GeBi2Ga2Te7 (P-3m1), on the lattice of GeBi2Sb2Te7 / rVV10 / mean nearest-neighbour distance 3.029 Å / average nearest-neighbor distance at the 6-coordinate Ga site 3.055 Å
NaSr2SiI (P4mm) / PBEsol (remark: without LO-TO splitting) / highest optical phonon frequency at Γ 279 cm⁻¹
Mg3Zn2O5 (R-3m) / PBE / enthalpy of formation -2.12 eV per atom
rhombohedral Ga5P3As2 (R3m, rhombohedral) / PBEsol+D3(BJ) / enthalpy of formation -0.32 eV per atom
monoclinic HZO (Pc, monoclinic), (100) in-plane biaxial strain of -1% / LDA / distance from O to its farthest first-shell neighbor 2.208 Å / εzz (z normal to the (100) plane) 0.765 %
Cd3Se3O10 (P21) / MACE-MPA-0+D3(BJ) (machine-learned potential) / average volume per atom 14.6 Å³ per atom [experimental value: volume = 14.24 Å³/atom (293 K, diffraction)]
trigonal Mg2CdZnO4 (P3m1, trigonal) / GW (G0W0@PBEsol) / theoretical minimum direct band gap 2.162 eV
willemite-II silicon nitride, at 10 gigapascals / HSE06@PBE / theoretical energy band gap 5.60 eV [experimental value: Si3N4 (amorphous) at ambient pressure: band gap = 5.0 eV (298 K)]